Computed values

1. ordered In0.5Ga0.5AlO3 (Pm, #6): DFT-PBEsol lattice parameter a 4.139 Å, unit-cell parameter b 3.203 Å, unit-cell edge length c 10.21 Å, ρ 4.106 g cm⁻³, mean NN distance 1.814 Å, angle between the a and c axes of the conventional cell 90.93 °
2. AlB2As3 (P3m1, #156): vdW-DF-cx (remark: doubtful: the average over energy may be far from the value at the Fermi level itself, and can even change the other way) D(E) averaged from about 0.4 eV below to about 0.4 eV above EF 0.232 states/eV per atom
3. Zr3Mn3Bi2 (R32, #155): DFT-PBE magnetization M 0.76 μ_B/atom
4. ordered GeSe0.5Te0.5 (Pmn21, #31), shear strain of +3.38% between the [001] and [010] directions: HSE06@PBE theoretical minimum direct band gap 0.965 eV
5. inverse spinel MgGa2O4 (Imma, #74): DFT-PBE CBM effective mass 0.25 m_0
6. Nb2CN (Fd-3m, #227): DFT-PBEsol D(E) averaged from about 0.4 eV below to about 0.4 eV above EF 0.359 states/eV per atom, relative energy vs. P4/mmm ordering -23.16 meV per atom
7. SnSi4 (R-3m), +2.4% biaxial strain in the (10-10) plane, other dimensions held: PET-OMat-S (machine-learned potential) energy difference ΔE with respect to the unstrained lattice 13.93 meV per atom, avg. in-plane stress (+ = tension) 3.791 GPa
8. alpha-AlPO4, under an applied pressure of 5 GPa: DFT-PBEsol lattice parameter a 4.734 Å, unit-cell edge length c 10.75 Å, ρ 2.912 g cm⁻³, mean NN distance 1.576 Å, shortest center-to-vertex distance in the Al coordination polyhedron 1.744 Å, longest Al–neighbour distance in the first coordination sphere 1.758 Å; vs observed: AlPO4 (berlinite (α-quartz type), P3121) at ambient pressure: a = 4.942, c = 10.97 Å (298 K, X-ray diffraction), density 2.618 g/cm³ (298 K, X-ray diffraction)
9. SrTiO3 (Amm2), at 3 GPa: DFT-PBEsol theoretical E_gap 1.84 eV; vs observed: SrTiO3 (Pm-3m) at ambient pressure: band gap 3.2 eV (powder, photoelectrochemical photocurrent spectrum)
10. TiO2 (P42/nmc, #137): SevenNet-0 (machine-learned potential) volume per atom 10.1 A^3/atom; vs observed: TiO2 (P42/mnm): volume 10.41 Å³/atom (diffraction)
11. CaEu2Zn8 (Immm, #71): PBE+U lattice parameter a 4.111 Å, unit-cell parameter b 4.439 Å, unit-cell edge length c 26.72 Å
12. K2PtC2 (P-3m1, #164): DFT-PBEsol (remark: without LO-TO splitting) highest optical phonon frequency at Γ 1795 cm^-1; vs observed: highest zone-centre phonon 1840 cm⁻¹ (powder, Raman)
13. Heusler MnPd2Ge (Fm-3m, #225), under biaxial strain of -1.5% in the (001) plane: WC magnetization M 1.01 μ_B/atom; vs observed: unstrained MnPd2Ge (L2_1, Fm-3m): saturation moment per atom 0.8 μB (additional phase present)
14. IrO2 (P42/mnm, #136), [110] axis strained uniaxially by -1%: DFT-r2SCAN (remark: without LO-TO splitting) highest optical phonon frequency at Γ 774 cm^-1; vs observed: unstrained IrO2 (rutile, P42/mnm): highest zone-centre phonon 752 cm⁻¹ (A1g, highest of Raman-active modes only, Raman scattering)
15. Pb4SnS2Te3 (C2/m, #12): PET-OMat-S (machine-learned potential) frequency of the lowest Γ-point optical mode (negative values denote imaginary frequencies) -65.58 cm^-1
16. Ru4Ge3Sn (R3): DFT-PBE ΔEf -0.18 eV/atom